Simulation summary

formula, space group, case, theory, remark, result, experiment
rock-salt strontium telluride, -, "+2.4% biaxial strain in (110), no Poisson relaxation", GGA-PBEsol, -, "hole mass (harmonic mean over directions) 0.339 m_e; energy relative to the unstrained cell 10.21 meV/atom; mean in-plane stress, positive in tension 1.821 GPa", -
tetragonal dichromium boride, -, -, PET-OMAD-S (machine-learned potential), -, elastic constant C44 194.4 GPa; Poisson's ratio (Hill average) 0.236; longitudinal speed of sound in a polycrystal 8.428 km/s; transverse speed of sound in a polycrystal 4.956 km/s; elastic Debye temperature 782.6 K, "Cr2B (Cr2B intermetallic, Fddd): Debye temperature 804 K (calorimetric, heat capacity)"
Ge3Si, P-4m2, +1.5% uniaxial strain along [001], r²SCAN, -, volume 22.2 Å³ per atom, -
LiBGeS₄, I-4, -, GGA-PBEsol, -, elastic constant C13 38.66 GPa; elastic constant C33 62.08 GPa; elastic constant C44 33.60 GPa; Poisson's ratio (Hill average) 0.281; longitudinal speed of sound in a polycrystal 5.171 km/s; transverse speed of sound in a polycrystal 2.854 km/s, -
T2-MgAl2C2, P-3m1, at 8 GPa, GW (G0W0@LDA), -, calculated smallest direct gap 3.926 eV, -
zinc-blende gallium antimonide, -, under biaxial strain of -1% in the (001) plane, PET-MAD-S 1.6 (machine-learned potential), -, "energy relative to the unstrained cell 1.324 meV/atom; mean in-plane stress, positive in tension -0.759 GPa", -
MgGeSe₃, R-3, -, LDA, -, volume 21.6 Å³ per atom, -
zinc-blende cadmium selenide, -, under biaxial strain of +1.6% in the (001) plane, GGA-PBEsol, -, density 5.585 g/cm³; mean distance to the nearest neighbour 2.645 Å; shortest distance from Cd to its first shell of neighbours 2.645 Å; longest distance from Cd to its first shell of neighbours 2.645 Å; strain normal to the (001) plane -2.361 %, "unstrained CdSe (zinc blende, F-43m): density 5.66 g/cm³"
osmium, P6₃/mmc, under biaxial strain of -0.8% in the (0001) plane, GGA-PBEsol, -, resistivity from phonons at 300 K (in the basal plane) 7.316 μΩ cm; resistivity from phonons at 300 K (along c) 5.269 μΩ cm; electron-phonon coupling constant λ 0.402; electrons' mean free path at 300 K 9.156 nm, "unstrained Os (P63/mmc): electron–phonon coupling constant 0.39 (empirical, from tunnelling, Tc and specific heat); unstrained Os (hexagonal, P63/mmc): resistivity 9.5 μΩ cm (298 K)"
ZnSiN2, P3m1, "+2% biaxial strain in the (0001) plane, other dimensions held", GGA-PBEsol, -, "hole mass (harmonic mean over directions) 0.556 m_e; energy relative to the unstrained cell 10.12 meV/atom; mean in-plane stress, positive in tension 8.228 GPa", -
rock-salt lanthanum monosulfide, -, -, PET-OMAD-S (machine-learned potential), -, bulk modulus 102 GPa, bulk modulus 89 GPa
molybdenum vanadium carbide (MoVC₂), R3m, -, r²SCAN, -, volume 12.0 Å³ per atom, -
lithium iodide, Fm-3m, under biaxial strain of +1.5% in the (001) plane, PBE+D3, -, volume 27.0 Å³ per atom, unstrained LiI (Fm-3m): volume 27.00 Å³/atom (diffraction)
TiSiC₂, P-4m2, -, LDA, -, formation energy -0.01 eV per atom, -
ordered Cd₀.₅Hg₀.₅Se, P-4m2, -, MS2, doubtful: it includes the strain energy of another functional's geometry, energy of mixing from HgSe and CdSe in the F-43m structure 4.500 meV/atom, -
magnesia, Fm-3m, -, PET-OMAD-S (machine-learned potential), -, volume 9.4 Å³ per atom, "volume 9.34 Å³/atom (296 K, diffraction)"
AlB2-type MgB2, P6/mmm, -, r²SCAN, -, formation energy -0.18 eV per atom, formation enthalpy -55.66 kJ/mol (calorimetry)
AlBaGeH, P3m1, -, HSE06, -, calculated band gap 1.18 eV, -
tin silicide (SnSi₅), I-4m2, -, GGA-PBEsol, -, lowest optical phonon at the zone centre (negative if imaginary) 79.79 cm⁻¹, -
Ti-Ga compound Ti₂Ga, P6₃/mmc, under biaxial strain of -3% in the (0001) plane, LDA, -, "density of states within about 0.2 eV of the Fermi level 0.969 states/eV per atom; energy relative to the unstrained cell 29.27 meV/atom; mean in-plane stress, positive in tension -11.12 GPa", -
Ag-Cu-Al compound AgCu₂Al, P-6m2, -, GGA-PBE, -, formation energy 0.18 eV per atom, -
beta-cristobalite silicon dioxide, I-42d, uniaxial strain ∥ [001]: +1%, WC, -, calculated band gap 5.91 eV, unstrained SiO2 (phase not stated): band gap 9.0 eV (300 K)
ordered K₀.₂₅Li₀.₇₅I, Pm-3m, -, PBE+D3(BJ), -, volume 31.1 Å³ per atom, -
rock-salt scandium monoselenide, Fm-3m, uniaxial strain ∥ [110]: +1.5%, GGA-PBEsol, doubtful, resistivity at 300 K 53.0 μΩ cm, -